Computed values

r2SCAN gives the point defect Ta_Al in monoclinic aluminum niobate (1 in 6) (remark: doubtful) a substitution energy of 2.51 eV. PBEsol predicts that a neutral Cu-on-Sb antisite in Cs4RbCuSb2 (space group R-3m) (32-atom cell) (remark: doubtful: the moment doesn't fit the electron count, so bands are partly filled on this k-mesh) has a net spin moment of the cell of 1.757 μB and a largest spin moment on one atom of 0.056 μB. Measurements on PtFe (P4/mmm) find a volume of 13.80 Å³/atom (diffraction). PET-OMat-S (machine-learned potential) predicts that orthorhombic PtFe (space group Pmma) has a volume of 12.9 Å³ per atom. r2SCAN predicts that tetragonal Hf₂TaGe₂(100) (space group P4/mbm) (10.3 Å film) has a work function of 4.03 eV. MACE-MPA-0 (machine-learned potential) predicts that YInO3 (space group Pnma) has a lowest optical phonon at the zone centre (negative if imaginary) of 51.08 cm⁻¹. r2SCAN gives the point defect Pt_Ge in hexagonal Ti₅Ge₃ (space group P6₃/mcm) (1 in 12) a lattice constant a of 7.555 Å, a lattice constant c of 5.208 Å, a mean distance from the doped site to its 11 nearest neighbours of 2.755 Å and a change in volume per atom of 0.370 %. r2SCAN predicts that rhombohedral Y₈ZnTe₄Se₃ (space group R-3m) has a density of states within about 0.4 eV of the Fermi level of 0.415 states/eV per atom. LDA gives the point defect F_O (next to 2 Ti) in orthorhombic Pb₂ZrTiO₆ (PZT 50/50) (space group Pmm2) (8.33% F) a net spin moment of the cell of 0.930 μB and a largest spin moment on one atom of 0.541 μB. HSE12 predicts that the neutral point defect Va_S (site 2 of 4) in trigonal W₃VS₄Se₄ (space group P3m1) (36-atom cell) has a net spin moment of the cell of 1 μB and a largest spin moment on one atom of 0.298 μB. LDA gives the point defect N_O in rhombohedral La₃GaO (space group R-3m) (1 in 7) a density of states within about 0.4 eV of the Fermi level of 0.582 states/eV per atom. HSE06+D3(BJ) gives a 2D sheet of rhombohedral HfTiSnS₆ (space group R3) (1 layer) an electron effective mass of 0.51 electron masses. r2SCAN predicts that monoclinic Y₄CuIn(100) (space group P2₁/m) (10.4 Å film) has a surface energy of 1.07 J/m².